Calculated properties

With AM05, we obtain for cubic Hf3N4 in I-43d an a-axis lattice constant of 6.642 Å. In experiments on Hf3N4 (I-43d), a = 6.701 Å (Th3P4 type).
With revTPSS, we obtain for orthorhombic OsB2 in Pmmn a cell volume per atom of 9 A^3/atom. Experimentally, it has a volume of 9.14 Å³/atom (diffraction).
Calculations on SrBi2Nb2O9 in Cmc21 (r2SCAN-optimized structure) with DD-r2SCANH with spin-orbit coupling yield a theoretical smallest valence-to-conduction band separation at the same k-point of 4.19 eV. In the lab, SrBi2Nb2O9 (Cmc21) shows a band gap of 3.43 eV (powder, UV-visible absorption edge).
Calculations on SrSeO4 in P21/c with r²SCAN yield a cell volume per atom of 15 A^3/atom. When it is measured, the volume is 14.52 Å³/atom (diffraction).
With LAK, we obtain for CuSiO3·H2O dioptase a spin moment per Cu atom of 0.74 μ_B.
With optB88-vdW, we obtain for InSb-I a compression modulus of 38 GPa. In experiments on it, the bulk modulus is 46.2 GPa.
With PBE+D3, we obtain for NaI in Fm-3m an electronic dielectric constant of 3.46. Experiment gives it an electronic permittivity of 2.93 (square of refractive index).
With LDA, we obtain for B2 CsCl (remark: without LO-TO splitting) a highest-frequency Γ mode without LO–TO splitting of 111 1/cm. In experiments on CsCl (Pm-3m), the highest zone-centre phonon is 101 cm⁻¹ (film, far-infrared transmission).